DFT results

Formula & Symmetry & Case & Method & Result & observed \\
\hline
GaAl2As3 & C2221 & - & DFT (PBEsol) & speed of sound (longitudinal, polycrystalline) 5.443 km/s; polycrystalline transverse sound velocity 3.097 km/s; Debye temperature from elastic constants 361.5 K & - \\
Y$_{2}$NS & R3m & - & DFT (PBEsol) & elastic modulus C$_{13}$ 69.38 GPa; elastic modulus C$_{33}$ 264.2 GPa; elastic modulus C$_{44}$ 86.66 GPa; Drude ħω_p (rms average over x, y and z) 3.370 eV; intraband plasma energy for polarisation parallel to the basal plane 3.938 eV; c-axis unscreened plasma energy 1.748 eV & - \\
antifluorite magnesium silicide & - & - & PET-OMAD-S (machine-learned potential) & average volume per atom 21 Å³ per atom & volume = 21.22 Å³/atom (diffraction) \\
Cu$_{2}$SiS$_{3}$ & Cmc2$_{1}$ & -3% biaxial strain in the (001) plane, other dimensions held & PBE0-1/3 & frequency of the lowest Γ-point optical mode (negative values denote imaginary frequencies) 66.73 cm⁻¹ & - \\
Mg$_{2}$STe & R3m & +4.5% shear strain between [1-100] and [0001] & r2SCAN meta-GGA & frequency of the lowest Γ-point optical mode (negative values denote imaginary frequencies) 29.02 cm⁻¹; mean electronic dielectric constant ε$_{∞}$ 4.505; n$_{avg}$ (long-wavelength limit, mean over directions) 2.122 & - \\
V$_{2}$Nb$_{2}$CN$_{3}$ & P4mm & - & r²SCAN+rVV10 & calculated band-gap energy 0.0 eV & - \\
Lu$_{2}$TeS & R3m & - & PET-MAD-S 1.6 (machine-learned potential) & compression modulus 83 GPa & - \\
Cd6SeTe5 & P-4m2 & - & HSE06 hybrid DFT & calculated band-gap energy 1.5 eV & - \\